| Compound | Space group | Case | Method | Remark | Mean atomic volume [Å^3/atom] | experiment |
|---|---|---|---|---|---|---|
| indium gold iodide (InAuI2) | C2/m | -1% [100] uniaxial strain | DFT (PBEsol) | - | 37.6 | - |
| Cs3RbAu2Bi2 intermetallic | Pm | - | MACE-MPA-0 (machine-learned potential) | doubtful: it relaxed to a cell whose proportions differ from the given one's by over 8% | 44.6 | - |
| Mg2VN3 | C2/c | - | DFT (PBEsol) | - | 11.1 | - |
| SrCa2Ga4 intermetallic | Immm | biaxially strained by +2.4% in the (001) plane | DFT (r2SCAN) | - | 26.9 | - |
| Au5Ag intermetallic | Cmmm | -1% [010] uniaxial strain | BEEF-vdW | - | 18.6 | - |
| S1 Se2 Zn3 | P31m | - | DFT (r2SCAN) | - | 21.7 | - |
| SrCaAg2Ni2Si4 | C222 | - | DFT (r2SCAN) | - | 17.6 | - |
| As4 Cd3 O14 Zn1 | C2 | - | HISS+SOC | - | 13.1 | - |
| Rb2PbZnF6 | Fm-3m | at 2.5 GPa | PET-MAD-S 1.6+D3(BJ) (machine-learned potential) | - | 16.5 | - |
| scandium thallium tin bromide (ScTlSnBr6) | P312 | -1.5% [1-100] uniaxial strain | SevenNet-l3i5 (machine-learned potential) | - | 38.7 | - |
| CaPd2Au4 intermetallic | I4/mmm | - | DFT (r2SCAN) | - | 18.5 | - |
| yttrium zirconium nitride (YZr3N4) | Pm-3m | - | OFR2 | - | 12.4 | - |
| scandium indium selenide (ScInSe2) | P63/mmc | - | DFT (r2SCAN) | - | 25.4 | - |
| sodium palladium hydride (Na2PdH6) | Fm-3m | - | r2SCAN+D3(BJ) | - | 10.2 | - |
| YCuIn intermetallic | C2/m | - | DFT (r2SCAN) | - | 21.4 | - |
| GeSi5C2 | Amm2 | at 1.5 GPa | MACE-MPA-0 (machine-learned potential) | doubtful: it relaxed to a cell whose proportions differ from the given one's by over 8% | 14.6 | - |
| tungsten nickel boride (W2NiB2) | Immm | - | PET-OMAD-S (machine-learned potential) | - | 10.2 | - |
| Ca2 Na1 O1 P1 | P4/mmm | - | SOGGA | - | 18.4 | - |
| ilmenite NiTiO3 | R-3 | - | hybrid DFT (HSE06) | not the ground state | 10.0 | volume 10.08 Å³/atom (diffraction) |
| In2AlP3 | Cm | - | hybrid DFT (HSE06) | - | 20.7 | - |
| CdZn3S3Se | R3m | - | DFT (r2SCAN) | - | 21.7 | - |
| hafnium vanadium carbide (HfV2C2) | R-3m | - | optB86b-vdW | - | 11.6 | - |
| Hf2Co3Al intermetallic | R-3m | - | PET-OMat-S (machine-learned potential) | - | 14.1 | - |
| Cu1 Ga1 Hg2 S1 Se1 Te2 | P1 | - | DFT (LDA) | - | 26.1 | - |